First-principles data

According to DFT-HSE06, 21R-silicon carbide has a calculated lowest direct bandgap of 3.95 eV. Measurements on SiC (cubic, F-43m) find a smallest direct gap of 6.0 eV (300 K).
At the HSE06+D3 level, Ga2TeSe (R3m) shows a calculated lowest direct bandgap of 1.10 eV, a calculated fundamental gap including spin–orbit effects of 1.02 eV, a density of 5.51 g/cm3 and an energy relative to the most stable decomposition products of 31 meV atom⁻¹. Experimentally, GaTe0.5Se0.5 (alloy, monoclinic, C2/m) has a band gap of 1.8 eV (nanostructure, photoluminescence).
At the DFT-HSE06 level, Cs3Ta2As4O12Cl (P-3) shows a calculated lowest direct bandgap of 4.77 eV and a calculated fundamental gap including spin–orbit effects of 4.35 eV.
According to DFT-HSE06, Ba2IrNbO6 (P63/mmc) has a calculated lowest direct bandgap of 2.64 eV, a calculated fundamental gap including spin–orbit effects of 2.19 eV, a density of 7.95 g/cm3 and an energy relative to the most stable decomposition products of -3 meV atom⁻¹.